Calculated properties

MACE-MPA-0 (machine-learned potential) predicts that Ta5Pd [Cmmm] has a volume of 17.7 Å³ per atom. MACE-MPA-0 (machine-learned potential) gives CrCo7Rh [Imm2] a volume of 11.4 Å³ per atom. SevenNet-l3i5+D3(BJ) (machine-learned potential) predicts that RbGaH [C2/m] has a volume of 23.0 Å³ per atom. r²SCAN gives monoclinic wolframite-type CuWO4 [P2/c] (remark: not the ground state) a volume of 10.9 Å³ per atom. As measured, CuWO4 (P-1) has a volume of 11.02 Å³/atom (diffraction). GGA-PBEsol predicts that Heusler FeCo<sub>2</sub>Ga has a volume of 11.2 Å³ per atom. Measurements on it find a volume of 11.80 Å³/atom (diffraction). GGA-PBEsol predicts that V<sub>2</sub>MnSn<sub>5</sub>Si [C2] has a volume of 18.1 Å³ per atom. GGA-PBEsol gives BaSrFe4Se8 [P4/m] (remark: not the ground state) a volume of 21.6 Å³ per atom. GGA-PBEsol gives Cs<sub>4</sub>NiO<sub>4</sub> [C2/m] a volume of 22.5 Å³ per atom. SOGGA gives TiAuIn<sub>2</sub> [P4/mmm] a volume of 18.5 Å³ per atom. TM gives Ba<sub>2</sub>NiSbO<sub>6</sub> [Fm-3m] a volume of 12.9 Å³ per atom. r²SCAN gives Nb<sub>4</sub>V<sub>2</sub>Mo<sub>3</sub> [P-3m1] a volume of 16.1 Å³ per atom. GGA-PBEsol predicts that HfTiNi<sub>2</sub>Ge<sub>2</sub> [Cm] has a volume of 15.4 Å³ per atom. PET-OMAD-S (machine-learned potential) predicts that HfZr<sub>3</sub>Ti<sub>4</sub>As<sub>4</sub> [Amm2] has a volume of 17.1 Å³ per atom. r²SCAN gives Ir2RhPt12 [I4/m] a volume of 15.1 Å³ per atom. GGA-PBEsol predicts that BaPtPdAl<sub>2</sub> [Cmme] (remark: doubtful: it relaxed to a cell whose proportions differ from the given one's by over 8%) has a volume of 20.5 Å³ per atom. GGA-PBEsol gives Sc<sub>6</sub>RuGa<sub>2</sub> [P-62m] a volume of 20.1 Å³ per atom. r2SCAN+D3(BJ)-ATM gives Cs4RuO4 [I4/m] (remark: not the ground state) a volume of 24.2 Å³ per atom. SevenNet-0+D3(BJ) (machine-learned potential) gives CaMnF<sub>6</sub> [C2/m] a volume of 15.0 Å³ per atom. GGA-PBEsol gives YRu4As12 [Im-3] a volume of 17.9 Å³ per atom. HSE gives La<sub>2</sub>Cd<sub>3</sub>Ga<sub>2</sub> [C2/m] a volume of 24.9 Å³ per atom. MACE-MPA-0+D3(BJ) (machine-learned potential) predicts that InAl<sub>2</sub>NP<sub>2</sub> [I-4m2] has a volume of 17.6 Å³ per atom. GGA-PBEsol gives Ta<sub>8</sub>Ni [I4/mmm] a volume of 16.9 Å³ per atom. GGA-PBEsol predicts that Ta12RhAuSb2 [Pmm2] has a volume of 17.5 Å³ per atom. MACE-MPA-0 (machine-learned potential) gives CoNi<sub>2</sub>Al<sub>4</sub> [R-3m] a volume of 13.2 Å³ per atom. GGA-PBEsol predicts that In<sub>8</sub>Ga [I4/mmm] has a volume of 24.8 Å³ per atom. PET-OMat-S (machine-learned potential) gives Zr<sub>2</sub>CrZn [P4/mmm] a volume of 18.0 Å³ per atom. r²SCAN gives YPtGa<sub>4</sub> [Cmcm] a volume of 18.1 Å³ per atom. MACE-MPA-0 (machine-learned potential) predicts that MgYPd<sub>4</sub>Sn<sub>2</sub> [R-3m] has a volume of 18.4 Å³ per atom. r²SCAN gives Ta<sub>4</sub>Hf<sub>3</sub>VC<sub>6</sub> [P1] a volume of 12.7 Å³ per atom. MACE-MPA-0 (machine-learned potential) predicts that Mn<sub>3</sub>V<sub>9</sub>Si<sub>4</sub> [Pm-3m] has a volume of 12.3 Å³ per atom. HISS predicts that Au<sub>9</sub>Cu<sub>2</sub>Ag [Cmmm] has a volume of 16.7 Å³ per atom. GGA-PBEsol gives BaTiH4 [R-3m] a volume of 11.2 Å³ per atom.